Task: estimate the PET-MAD-S 1.6 (machine-learned potential) result for NbNO (No. 109) (+1.5% biaxial strain in the (001) plane).
Answer: E_strained − E_unstrained 5.619 meV atom⁻¹ and average in-plane stress (tensile positive) 4.829 GPa

Experimentally, Mg (P63/mmc) has a highest zone-centre phonon of 7.23 THz (hcp, 290 K, Γ3+ mode, from force-constant fit to measured phonon data).
Task: estimate the rSCAN result for hcp magnesium metal (No. 194) (remark: without LO-TO splitting).
Answer: ω_max(Γ) 254 cm⁻¹

Task: estimate the GGA-PBEsol result for InGa3Al4N8 (Cm) (+0.5% uniaxial strain along [001]).
Answer: electron effective mass m* 0.23 m_e

Q: What does GGA-PBEsol give for ordered Sn1.5Ge1.5N4 (No. 174) (+2% uniaxial strain along [1-100]) (remark: doubtful: the differences between the cells may be largely numerical noise or rounding)?
A: The electron effective mass m* is 0.16 m_e.

Q: What does GGA-PBE give for InGa2AlO6 (No. 8) (+1.6% biaxial strain in the (001) plane)?
A: The E_strained − E_unstrained is 5.348 meV atom⁻¹ and the average in-plane stress (tensile positive) is 4.463 GPa.

Task: estimate the GGA-PBE result for FeCoNi2 (Pmm2).
Answer: V/N 11.2 Å³ per atom

Task: estimate the PET-MAD-S 1.6 (machine-learned potential) result for SiSn (F-43m).
Answer: V/N 27.4 Å³ per atom

Task: estimate the HSE06@PBE result for BaSrHf2O6 (No. 123) (+0.75% biaxial strain in the (001) plane).
Answer: calculated energy gap 5.41 eV

Experimentally, CuInO2 (R-3m) has a = 3.292, c = 17.388 Å (diffraction).
Task: estimate the GGA-PBE result for delafossite copper indium oxide (No. 166).
Answer: lattice parameter along the a axis 3.346 Å, lattice constant c 17.48 Å, ρ 6.183 g/cm³, average nearest-neighbor distance 1.938 Å, minimum first-shell coordination distance d_min of In 2.206 Å and distance from In to its farthest first-shell neighbor 2.206 Å

Task: estimate the PBE+U result for CaCo2B2O6 (I4cm).
Answer: largest single-site spin moment (m_max) 2.680 Bohr magnetons

Task: estimate the GGA-PBEsol result for Ni2Cu5 (No. 12).
Answer: V/N 11.0 Å³ per atom

Measurements on LiGaO2 (Pna21) find a band gap of 5.6 eV (orthorhombic).
Task: estimate the revPBE result for β-lithium gallium oxide.
Answer: calculated minimum direct band gap 3.543 eV

Q: What does GGA-PBEsol give for LiYInP2 (Pmmm) (on the lattice of LiYAgP2) (remark: doubtful: the k-mesh, or the interpolation on it, may be too coarse)?
A: The density of states within about 0.2 eV of the Fermi energy is 0.343 states/eV per atom.

Task: estimate the PET-MAD-S 1.6 (machine-learned potential) result for Pb4C3Ge (No. 38) (remark: without LO-TO splitting).
Answer: ω_max(Γ) 462 cm⁻¹

Q: What does LDA give for MgP2H8 (No. 164) (remark: doubtful: it relaxed to a cell whose proportions differ from the given one's by over 8%)?
A: The V/N is 8.6 Å³ per atom.

Task: estimate the GGA-PBE result for a sheet of ordered W0.5Mo0.5Se2.
Answer: E_vac − E_VBM 4.99 eV

Q: What does SevenNet-l3i5 (machine-learned potential) give for GaAl5PAs5 (P3m1) (-1.5% biaxial strain in the (0001) plane)?
A: The E_strained − E_unstrained is 2.250 meV atom⁻¹ and the average in-plane stress (tensile positive) is -1.342 GPa.

Task: estimate the PET-OMat-S (machine-learned potential) result for Al2NP (No. 156) (+2% biaxial strain in the (0001) plane, other dimensions held).
Answer: lowest optical phonon frequency at Γ (imaginary shown as negative) 141.4 cm⁻¹

Task: estimate the PBE+U result for ordered Cd0.5Zn0.5S (No. 160).
Answer: V/N 23.2 Å³ per atom

Q: What does GFN1-xTB (tight binding) give for Al5P2As3 (Imm2)?
A: The G_Hill is 32.48 GPa, the isotropic Young's modulus in the Voigt–Reuss–Hill (VRH) scheme is 84.14 GPa, the polycrystalline Poisson's ratio ν (Hill average) is 0.295, the Vickers hardness H_V from an empirical formula is 4.905 GPa, the aggregate compressional wave velocity V_P is 5.855 km s⁻¹ and the transverse acoustic velocity v_T in polycrystalline form is 3.157 km s⁻¹.

Q: What does GGA-PBE give for Heusler MnCo2Ge?
A: The lowest optical phonon frequency at Γ (imaginary shown as negative) is 211.2 cm⁻¹.

Q: What does GGA-PBEsol give for Mo4Al2CN (P-3m1)?
A: The ρ is 7.455 g/cm³, the average nearest-neighbor distance is 2.271 Å, the lattice parameter along the a axis is 2.956 Å, the lattice constant c is 13.65 Å and the average Mo-site bond length (3 nearest neighbors) is 2.105 Å.

Task: estimate the EAM (force field) result for W3Re (Pm-3n) (-1.5% biaxial strain in the (001) plane).
Answer: E_strained − E_unstrained 6.348 meV atom⁻¹ and average in-plane stress (tensile positive) -4.392 GPa

Task: estimate the LAK result for B2 MgAu (No. 221) (at 12 GPa).
Answer: calculated energy gap 0.00 eV

In experiments on LaFeO3 (Pnma), the formation enthalpy is -1351 kJ/mol (compiled experimental thermochemistry).
Task: estimate the r²SCAN result for LaFeO3 (Pm-3m) (remark: doubtful: it includes the strain energy of another functional's geometry).
Answer: E_f -2.69 eV per atom

Q: What does GGA-PBE give for Ta3V8W (No. 160) (+2.4% biaxial strain in the (0001) plane)?
A: The density of states within about 0.4 eV of the Fermi energy is 0.840 states/eV per atom, the E_strained − E_unstrained is 12.41 meV atom⁻¹ and the average in-plane stress (tensile positive) is 5.927 GPa.

Q: What does PET-OMat-S (machine-learned potential) give for Y2Sc2InN5 (R3m)?
A: The incompressibility is 167 GPa.

Task: estimate the optB86b-vdW result for silicon dicarbide (No. 164) (-0.5% biaxial strain in the (0001) plane).
Answer: V/N 9.1 Å³ per atom

Q: What does GGA-PBE give for CuPt-ordered InGaAs2 (R3m) (+2.4% biaxial strain in the (0001) plane)?
A: The E_strained − E_unstrained is 10.18 meV atom⁻¹ and the average in-plane stress (tensile positive) is 2.506 GPa.

Q: What does r²SCAN give for TiMoN2 (P-6m2) (remark: without LO-TO splitting)?
A: The ω_max(Γ) is 597 cm⁻¹.

Q: What does r²SCAN give for HfTi2V3N6 (No. 12)?
A: The lattice parameter along the a axis is 9.817 Å, the lattice constant b is 3.002 Å, the lattice constant c is 8.490 Å, the ρ is 7.469 g/cm³, the average nearest-neighbor distance is 2.063 Å and the ∠(a, c) of the conventional cell is 114.7 °.

Task: estimate the LDA result for Sc2GeSb2S7 (P-3m1).
Answer: calculated energy gap 0.51 eV